NaSi3BO8 (P-1) by PBE -> bulk modulus B 68 GPa [measured: bulk modulus = 68.7 GPa (triclinic feldspar, B ordered in T1o, high-pressure powder X-ray diffraction)]
AlSb (F-43m) by rev-vdW-DF2 -> bulk modulus B 51 GPa [measured: bulk modulus = 58 GPa (zincblende)]
skutterudite CoP$_3$ by PET-MAD, Reuss's bound at 300 K, on a structure that the potential relaxed and DFT didn't -> bulk modulus B 127 GPa [measured: bulk modulus = 152 GPa (skutterudite)]
fluorite-type SrCl2 (Fm-3m) by rev-vdW-DF2 -> bulk modulus B 38 GPa [measured: bulk modulus = 36.81 GPa (fluorite, 298 K, adiabatic, from single-crystal constants, Brillouin scattering elastic constants)]
orthorhombic InO$_4$V by r2SCAN, Reuss's bound, as under hydrostatic pressure -> bulk modulus B 81 GPa [measured: bulk modulus = 69 GPa (CrVO4-type)]
Na$_3$Li(SO$_4$)$_2$·6H$_2$O (R3c, no. 161) by optB88-vdW -> bulk modulus B 34 GPa
inverse spinel Fe$_2$NiO$_4$ (Imma, no. 74) by PBE -> bulk modulus B 173 GPa [measured: Fe2NiO4 (Fd-3m): bulk modulus = 198.2 GPa (single crystal, from measured single-crystal elastic constants)]
BrCuSe$_3$ (Pmna, no. 53) by r2SCAN, Reuss's bound, as under hydrostatic pressure -> bulk modulus B 15 GPa
UO2 (Fm-3m) by r²SCAN -> bulk modulus B 200 GPa [measured: bulk modulus = 212.7 GPa (single crystal, 298 K, from ultrasonic single-crystal constants)]
2H-SnS2 (P-3m1) by rev-vdW-DF2, Reuss's bound, as under hydrostatic pressure -> bulk modulus B 25 GPa [measured: bulk modulus = 29 GPa (berndtite, single crystal, linear P-V fit to 5 GPa, static compression)]
rock salt BaO by HSE06 -> bulk modulus B 76 GPa [measured: bulk modulus = 72 GPa (powder)]
SmAlO3 (Pnma) by revPBE+D3 -> bulk modulus B 185 GPa [measured: bulk modulus = 198 GPa (orthorhombic perovskite, Brillouin scattering)]
tiemannite (HgSe) by BLYP -> bulk modulus B 34 GPa [measured: bulk modulus = 48.3 GPa]
geikielite (MgO$_3$Ti) by B3LYP -> bulk modulus B 171 GPa [measured: bulk modulus = 161 GPa (single crystal, high-pressure single-crystal X-ray diffraction)]
CdI2-type Br$_2$Co by vdW-DF2, Reuss's bound, as under hydrostatic pressure -> bulk modulus B 19 GPa [measured: bulk modulus = 24.9 GPa]
zircon-type CrO$_4$Y by r2SCAN0 -> bulk modulus B 144 GPa [measured: bulk modulus = 136 GPa (zircon, powder, 300 K, high-pressure XRD)]
tetragonal rutile O$_2$Sn by r2SCAN0 -> bulk modulus B 233 GPa [measured: bulk modulus = 212.3 GPa (rutile)]
La$_3$S$_4$ (I$\bar{4}$3d, no. 220) by BEEF-vdW -> bulk modulus B 70 GPa [measured: bulk modulus = 71.3 GPa (experimental value quoted in Table 1)]
huebnerite MnO$_4$W by RPBE -> bulk modulus B 96 GPa [measured: bulk modulus = 131 GPa (single crystal, high-pressure single-crystal diffraction of Macavei and Schulz)]
paraelectric ISSb (Pnma, no. 62) by AM05, Reuss's bound, as under hydrostatic pressure -> bulk modulus B 4 GPa
Cr$_2$O$_3$ (R$\bar{3}$c, no. 167) by PBEsol -> bulk modulus B 221 GPa [measured: bulk modulus = 234 GPa (eskolaite, single crystal, 298 K, adiabatic)]
Ca2N (R-3m) by r²SCAN -> bulk modulus B 37 GPa [measured: bulk modulus = 48.9 GPa (powder, synchrotron XRD in a diamond anvil cell without pressure medium)]
Be2SiO4 (R-3) by B3LYP -> bulk modulus B 185 GPa [measured: bulk modulus = 201 GPa (phenakite, high-pressure diffraction)]
A15 Cr$_3$Si by HSE06 -> bulk modulus B 97 GPa
1T-Se$_2$V by vdW-DF3-opt2 -> bulk modulus B 44 GPa [measured: bulk modulus = 46.5 GPa (1T trigonal, 300 K, high-pressure powder x-ray diffraction)]
half-Heusler HfCoSb (F-43m) by rev-vdW-DF2 -> bulk modulus B 148 GPa
orthorhombic K$_2$O$_4$S by rev-vdW-DF2 -> bulk modulus B 34 GPa
Ni$_3$P (I$\bar{4}$, no. 82) by revPBE+D3 -> bulk modulus B 220 GPa [measured: bulk modulus = 195 GPa (schreibersite, 298 K, isothermal, third-order Birch-Murnaghan fit, powder and single-crystal data, synchrotron XRD compression)]
honeycomb IrLi$_2$O$_3$ by r2SCAN0 -> bulk modulus B 112 GPa [measured: bulk modulus = 106 GPa (single crystal, synchrotron single-crystal XRD to 3.8 GPa)]
ulexite (NaCaB$_5$O$_6$(OH)$_6$·5H$_2$O) by RPBE -> bulk modulus B 18 GPa
TbB4 (P4/mbm) by vdW-DF3-opt2 -> bulk modulus B 186 GPa [measured: bulk modulus = 176.1 GPa (powder, 295 K, diamond-cell XRD to 10 GPa)]
AlO$_3$Sc perovskite (Pnma, no. 62), based on the r2SCAN crystal structure by RPA -> bulk modulus B 227 GPa [measured: bulk modulus = 232 GPa (orthorhombic perovskite, 298 K)]